Computed values

Task: estimate the PBEsol result for rhombohedral ScTlS2 (R-3m).
Answer: volume per atom 22.2 Å³ per atom

In experiments on PbZrO3 (Pbam), the volume is 14.25 Å³/atom (300 K, diffraction).
Task: estimate the SevenNet-l3i5 (machine-learned potential) result for tetragonal PbZrO3 (P4mm).
Answer: volume per atom 15.2 Å³ per atom